First-principles data

compound & symmetry & theory & remark & result & experimental value \\
\hline
rutile-type NiF₂ & - & r²SCAN+U & - & spin magnetic moment of Ni 1.75 Bohr magnetons & ordered moment 1.99 μB (rutile, powder, for Ni, neutron diffraction) \\
NiAs-type NiS & - & OFR2 & - & spin magnetic moment of Ni 0.00 Bohr magnetons & ordered moment 1.5 μB (B8, for Ni, 0 K) \\
Ba3NiSb2O9 & P63mc & GGA-PBE & - & spin magnetic moment of Ni 1.47 Bohr magnetons & - \\
C16 Zr₂Ni & - & LAK & - & spin magnetic moment of Ni 0.00 Bohr magnetons & - \\
γ′-Ni₃Al & - & PBE+D3 & - & spin magnetic moment of Ni 0.27 Bohr magnetons & ordered moment 0.075 μB (cubic Cu3Au type (L1_2), for Ni, magnetisation) \\
kagome-staircase Ni₃V₂O₈ & - & HSEsol & - & spin magnetic moment of Ni 1.68 Bohr magnetons & ordered moment 2.4 μB (single crystal, for Ni, 0.1 K, single-crystal neutron diffraction) \\
inverse spinel NiFe₂O₄ & #74 & rev-vdW-DF2 & - & spin magnetic moment of Ni 1.35 Bohr magnetons; spin magnetic moment of Fe 3.47 Bohr magnetons & NiFe2O4 (Fd-3m): ordered moment 4.73 μB (for Fe, octahedral site, neutron diffraction); NiFe2O4 (inverse spinel, Fd-3m): ordered moment 2.22 μB (for Ni, octahedral B site, neutron diffraction) \\
NiSO₄·H₂O & #15 & HSE06+D3 & D3 may have made this false & spin magnetic moment of Ni 1.74 Bohr magnetons & - \\
intermetallic Ni₂MnIn & #225 & AM05 & - & spin magnetic moment of Ni 0.35 Bohr magnetons; spin magnetic moment of Mn 3.41 Bohr magnetons & ordered moment 0.34 μB (for Ni, 15 K, XMCD), ordered moment 3.7 μB (for Mn, 15 K, XMCD) \\
barium nickel tantalum oxide (Ba₃NiTa₂O₉) & #164 & r²SCAN+D3 & - & spin magnetic moment of Ni 1.69 Bohr magnetons & - \\
PrNi5 & P6/mmm & revPBE & 4f moments left out & spin magnetic moment of Ni 0.40 Bohr magnetons & - \\
calcite-type NiCO₃ & - & LDA & - & spin magnetic moment of Ni 1.44 Bohr magnetons & ordered moment 1.9 μB (for Ni, at 4.5 K, by neutron diffraction, on a powder) \\